We ran PBEsol on AgNCO (#160) (remark: without LO-TO splitting) and found that its highest zone-center phonon frequency is 2186 cm-1.
When TiWSe2 (#164) is calculated with PET-OMat-S (machine-learned potential) (remark: without LO-TO splitting), the highest zone-center phonon frequency is 237 cm-1.
We ran MACE-MPA-0 (machine-learned potential) on La2BiAlO6 (#123) (remark: without LO-TO splitting) and found that its highest zone-center phonon frequency is 768 cm-1.
When a two-dimensional crystal of C (-1.5% uniaxial strain along a shortest lattice vector) is calculated with GFN1-xTB (tight binding) (remark: without LO-TO splitting), the highest zone-center phonon frequency is 1543 cm-1.
We ran SevenNet-l3i5 (machine-learned potential) on HfMo2N3 (#164) (remark: without LO-TO splitting) and found that its highest zone-center phonon frequency is 540 cm-1.
We ran PBE on ordered ZnS0.5Te0.5 (#115) (remark: without LO-TO splitting) and found that its highest zone-center phonon frequency is 251 cm-1.
We ran revPBE on Cd2HgS3 (#119) (remark: without LO-TO splitting) and found that its highest zone-center phonon frequency is 259 cm-1.
We ran rigid-ion Morse (force field) on CaSrSn2O6 (#225) (remark: without LO-TO splitting) and found that its highest zone-center phonon frequency is 911 cm-1.
We ran PET-OMat-S+D3(BJ) (machine-learned potential) on 4H-ZnS (#186) (remark: without LO-TO splitting) and found that its highest zone-center phonon frequency is 344 cm-1. In experiments on ZnS (F-43m), the highest zone-centre phonon is 278 cm⁻¹ (at 16 K, by Raman scattering).
When In3AsSb2 (Imm2) (-1.5% uniaxial strain along [100]) is calculated with PBE (remark: without LO-TO splitting), the highest zone-center phonon frequency is 198 cm-1.
When Ga4TeSe2S (#156) is calculated with MACE-MPA-0+D3(BJ) (machine-learned potential) (remark: without LO-TO splitting), the highest zone-center phonon frequency is 295 cm-1.
We ran MACE-MPA-0 (machine-learned potential) on Ba2RuTaO6 (#123) (remark: without LO-TO splitting) and found that its highest zone-center phonon frequency is 615 cm-1.
When rhombohedral BaTiO3 is calculated with PBE (remark: without LO-TO splitting), the highest zone-center phonon frequency is 534 cm-1. When BaTiO3 (R3m) is measured, the highest zone-centre phonon is 522 cm⁻¹ (single crystal, Raman scattering).
When PdFe (Pm-3m) is calculated with PBEsol (remark: not the ground state; without LO-TO splitting), the highest zone-center phonon frequency is 184 cm-1.
When KCuH3 (I4/mcm) (+1.5% biaxial strain in the (001) plane) is calculated with PET-OMAD-S (machine-learned potential) (remark: without LO-TO splitting), the highest zone-center phonon frequency is 1593 cm-1.
We ran Stillinger-Weber (force field) on Cd2SSe (P3m1) (+0.5% uniaxial strain along [0001]) (remark: without LO-TO splitting) and found that its highest zone-center phonon frequency is 362 cm-1.